Computed values

formula; symmetry; case; theory; result; experiment
CaPtAl2; No. 160; -; MS2; formation energy per atom -0.72 eV atom⁻¹; -
Zr2CrN; No. 166; -; HSE06; mean atomic volume 17.0 A^3/atom; -
Zn3Sb6SeS2; No. 8; -; HSE06+D3(BJ); conduction-band effective mass 0.23 mₑ; -
PNO2F6; No. 12; pressure: 1 GPa; r2SCAN+D3(BJ); lowest Γ-point phonon frequency excluding acoustic modes (imaginary reported as negative) 53.04 cm⁻¹; -
Cs4MoWO4S4; C2; -; PBEsol; mean atomic volume 28.3 A^3/atom; -
Ta2NiAl3; No. 194; -; HSE06; "elastic modulus C33 375.2 GPa; elastic modulus C44 127.2 GPa; VRH Poisson's ratio 0.210; aggregate compressional wave velocity VP 6.106 km s⁻¹; polycrystalline transverse sound velocity 3.698 km s⁻¹; Debye temperature from elastic constants 497.9 K"; -
CdMoN2; No. 186; -; AM05; average DOS within approximately ±0.2 eV of the Fermi level 0.149 states/eV per atom; -
ZrBiSe; No. 71; -; r2SCAN; formation energy per atom -0.89 eV atom⁻¹; -
TiPdGe; No. 187; -; LDA; mean atomic volume 14.7 A^3/atom; TiPdGe (P-62m): volume = 15.52 Å³/atom (293 K, diffraction)
ordered CaSe0.8Te0.2; No. 87; (001) biaxial strain, ε∥ = -3%, ε⊥ = 0; PBEsol; "lowest Γ-point phonon frequency excluding acoustic modes (imaginary reported as negative) 69.93 cm⁻¹; mean clamped-ion dielectric constant 6.292; zero-frequency electronic refractive index (directional average) 2.508; Δn (ne − no) -0.026"; -
ordered CdBeS0.5Se1.5; No. 156; -; PBEsol; lowest Γ-point phonon frequency excluding acoustic modes (imaginary reported as negative) 27.39 cm⁻¹; -
Au2SnBr6; No. 148; pressure: 4 GPa; LDA; calculated minimum vertical band gap 0.175 eV; -
PbLu2O4; Cmcm; -; MACE-MPA-0 (machine-learned potential); highest Γ-point phonon frequency of the simulation cell 520.1 cm⁻¹; -
Ti2Cr; No. 63; -; HSE12; mean atomic volume 15.1 A^3/atom; -
LiO; No. 136; uniaxial strain ∥ [100]: +1.6%; DD-RSH-CAM; calculated minimum vertical band gap 9.430 eV; unstrained LiO (P63/mmc): optical gap = 3.0 eV (powder, 295 K, UV/Vis diffuse reflectance)
LiH; R3m; -3% biaxial strain in the (0001) plane; LDA; "strain-induced change in total energy 7.088 meV atom⁻¹; average of the two in-plane principal stresses (tension taken as positive) -4.104 GPa"; -